DFT results

With r2SCAN meta-GGA, we obtain for the sodium lithium selenide NaLiSe (R-3m) an average electron effective mass of 0.28 mₑ.
With SCAN+rVV10, we obtain for MnAu2Ga (Fm-3m) (+2.4% uniaxial strain along [110], other dimensions held) a N(E) within ~0.2 eV of EF of 0.360 states/eV per atom, an average vF of 9.533 10⁵ m/s, a spin polarization near the Fermi level of -19.28 % and a largest local magnetic moment (spin contribution) of 4.152 μ_B.
With HSEsol, we obtain for ordered Mg0.75Cd0.25Se (R-3m) a calculated energy gap of 1.8 eV.
With SOGGA, we obtain for LiCa3Ru2Ga6 intermetallic (R3m) a N(E) within ~0.4 eV of EF of 0.566 states/eV per atom and an excess enthalpy over a mechanical mixture of R-3m Ca2RuGa3 and R-3m Li2RuGa3 of 7.565 meV per atom.
Calculations on TiVCN (P4mm) with HSE06 hybrid DFT yield a calculated energy gap of 0.0 eV.
Calculations on yttrium niobate (C2/m) with HSE12 yield a calculated energy gap of 5.3 eV. Experiment gives YNbO4 (C2/c) an optical gap of 4.3 eV (luminescence excitation spectrum).
With PBEsol+DMFT, we obtain for the scandium manganese silicide ScMn2Si2 (I4/mmm) a largest paramagnetic-state d-shell local moment at long times of 1.983 μ_B and a maximum instantaneous local moment of a d shell of 2.627 μ_B.
Calculations on the strontium zirconium oxide Sr6ZrO8 (Fm-3m) with DFT (PBEsol) yield a low-frequency dielectric constant of 15.
Calculations on K2TeCl4 (I4/mmm) with DFT-LDA (remark: without LO-TO splitting) yield an ω_max(Γ) of 261 cm^-1.
With HSE06 hybrid DFT, we obtain for AlPO4 (P21) a V/N of 16 A^3/atom. When AlPO4 (P3221) is measured, the volume is 12.88 Å³/atom (298 K, diffraction).
With r2SCAN+SOC, we obtain for TiPt2Ga (P63/mmc) a N(E) within ~0.2 eV of EF of 0.460 states/eV per atom.
Calculations on LiNbPtHg intermetallic (F-43m) with DFT-LDA yield a harmonic mean of the directional hole effective masses of 0.257 mₑ, a Hill-averaged shear modulus GH of 58.56 GPa, a Hill-averaged Young's modulus of 158.1 GPa, an elastic modulus C11 of 209.4 GPa and an elastic modulus C12 of 158.0 GPa.
With r2SCAN+D3(BJ), we obtain for AgC2SeSO6F6 (P1) a N(E) within ~0.4 eV of EF of 0.143 states/eV per atom, a maximum phonon frequency at Γ (simulation cell) of 1266 cm^-1 and an excess enthalpy over a mechanical mixture of P-1 AgC2S2O6F6 and P-1 AgC2Se2O6F6 of -0.550 meV per atom.
With DFT-LDA, we obtain for CoNiSn4 intermetallic (P4/mmm) a ΔHf of -0.1 eV atom⁻¹.
With SevenNet-0 (machine-learned potential), we obtain for Ca4H6BrCl (C2/m) a V/N of 15 A^3/atom.
With r2SCAN+rVV10, we obtain for the zirconium hafnium niobium selenide Zr2HfNbSe8 (C2/m) a mass density of 6.135 g/cm³, a ⟨dNN⟩ of 2.640 Å, a unit cell dimension a of 12.39 Å, a lattice parameter b of 7.401 Å, a lattice parameter c of 8.911 Å and a lattice parameter β (conventional cell) of 134.0 °.
Calculations on Pd2CoNi intermetallic (C2/m) with DFT (PBEsol) yield a net magnetization of 0.8 μ_B/atom.
With HSE06 hybrid DFT, we obtain for SrSbO3 (R-3) a mass density of 5.980 g/cm³, a ⟨dNN⟩ of 2.125 Å, a unit cell dimension a of 5.919 Å, a lattice parameter c of 14.13 Å and an avg. distance from Sb to its 6 NNs of 2.126 Å.
With GW (G0W0 from PBE), we obtain for silver dicyanamide (Pnma) (under uniaxial strain of -3% in the [001] direction, other dimensions fixed) a calculated energy gap of 5.5 eV.
With DFT (PBEsol), we obtain for Au2AgZn intermetallic (Fm-3m) (at p = 16 GPa) a calculated energy gap of 0.0 eV.
Calculations on the molybdenum iridium germanide MoIrGe (F-43m) with HISS+SOC yield a calculated energy gap of 0.0 eV.
With vdW-DF-C09, we obtain for Sr2Hg2PAs (P-6m2) a ΔHf of -0.7 eV atom⁻¹.
With WC, we obtain for Rb5KO2Te (P4/mmm) (remark: doubtful: it includes the strain energy of another functional's geometry) a ΔHf of -1.0 eV atom⁻¹.
With DFT (PBEsol), we obtain for the cesium potassium gold bromide CsK2Au3Br6 (C2/m) (remark: without LO-TO splitting) an ω_max(Γ) of 255 cm^-1.
With rigid-ion Morse (force field), we obtain for Ruddlesden-Popper Ba2SnO4 (I4/mmm) (+4.5% uniaxial strain along [100], other dimensions held) an elastic strain energy of 16.78 meV per atom and a σ (uniaxial, tension positive) of 6.786 GPa.
Calculations on Mo5S2Se6Te2 (P3m1) with rVV10 (remark: without LO-TO splitting) yield an ω_max(Γ) of 355 cm^-1.
Calculations on the manganese palladium platinum oxide MnPd2PtO6 (Cmmm) with r2SCAN meta-GGA yield a ΔHf of -0.9 eV atom⁻¹.
With r2SCAN meta-GGA, we obtain for Li2AgPO4 (I-42m) (remark: doubtful) a harmonic mean of the directional hole effective masses of 1.570 mₑ.
With r2SCAN meta-GGA, we obtain for CdMg3Se3Te (R3m) a V/N of 29 A^3/atom.
Calculations on Ba3NF3 (Pm-3m) with r2SCAN meta-GGA yield a V/N of 24 A^3/atom.
With HSE06 hybrid DFT, we obtain for VRu2Zn intermetallic (P4/mmm) a calculated energy gap of 0.0 eV.
Calculations on ordered SnS0.5Te0.5 (Cm) with r2SCAN meta-GGA yield a calculated smallest valence-to-conduction band gap at the same k-point of 0.314 eV.